Cu5Pt5InPb (space group Pmmm) (1 + 1 superlattice) was studied in DFT-r2SCAN, where its theoretical density equals 15.07 g/cc, its mean nearest-neighbor separation equals 2.665 angstrom, its lattice parameter a equals 3.781 angstrom, its b-axis lattice constant equals 4.002 angstrom, its cell parameter along the c axis equals 11.76 angstrom and its average distance from Pt to its 12 nearest neighbors equals 2.754 angstrom.

Within DFT-r2SCAN, InGaV2O8 (space group P2, no. 3) (1 + 1 superlattice) is found to have a hole effective mass (harmonic mean over directions) of 1.198 m_0.

Mg4NiPdAl2 (space group P-3m1, no. 164) (2 + 2 superlattice) was studied in DFT-r2SCAN (remark: doubtful: the k-mesh, or the interpolation on it, may be too coarse), where its N(E) within ~0.4 eV of EF equals 0.316 states/eV per atom.

Within rMS-RPBEl, VAu2 (space group Immm, no. 71) is found to have a net magnetization of 0.67 μ_B/atom.

Y3PTe2 (space group P-3m1) was studied in DFT (LDA), where its N(E) within ~0.4 eV of EF equals 0.481 states/eV per atom.

In experiments on InS (Pnnm), the density is 5.18 g/cm³. Within DFT-r2SCAN, InS (space group Fm-3m, no. 225) is found to have a theoretical density of 5.448 g/cc, a mean nearest-neighbor separation of 2.818 angstrom, a lattice parameter a of 5.636 angstrom and an average distance from S to its 6 nearest neighbors of 2.818 angstrom.

CaYSe2 (space group P4/mmm) was studied in r²SCAN+SOC (remark: doubtful: it includes the strain energy of another functional's geometry), where its ΔHf equals -2.16 eV per atom.

Pb3Se2I2 (space group C2/m, no. 12) was studied in DFT-r2SCAN, where its volume per atom equals 37.4 A^3/atom.

Within GAM, ordered NbAl0.5Ga0.5 (space group P2/c, no. 13) (2 + 2 superlattice) is found to have a N(E) within ~0.4 eV of EF of 0.366 states/eV per atom.

Within DFT-r2SCAN, Pd2Pt2SiGe (space group P3m1, no. 156) (2 + 2 superlattice) is found to have a volume per atom of 15.6 A^3/atom.

As measured, TiZn3 (Pm-3m) has a volume of 15.20 Å³/atom (diffraction). Within DFT-r2SCAN, L12 TiZn3 (space group Pm-3m, no. 221) is found to have a volume per atom of 14.6 A^3/atom.

CuAgAlFeS4 (space group P2, no. 3) (2 + 2 superlattice) was studied in DFT-PBEsol (remark: not the ground state), where its volume per atom equals 19.1 A^3/atom.

KNaCu2TeSe (space group P3m1, no. 156) (1 + 1 superlattice) was studied in PET-OMAD-S (machine-learned potential), where its Debye characteristic temperature from elastic data equals 247.0 K.

Fe2CuCo2NiCd2 (space group P-4m2, no. 115) was studied in SevenNet-l3i5 (machine-learned potential) (remark: doubtful: it relaxed to a cell whose proportions differ from the given one's by over 8%), where its bulk modulus B equals 131 GPa.

Within SCAN, CaCo2SiGe (space group I4mm, no. 107) is found to have a N(E) within ~0.4 eV of EF of 0.421 states/eV per atom.

In experiments on HfB2 (P6/mmm), the bulk modulus is 222 GPa. AlB2-type HfB2 (space group P6/mmm) was studied in PET-OMat-S (machine-learned potential), where its bulk modulus B equals 239 GPa.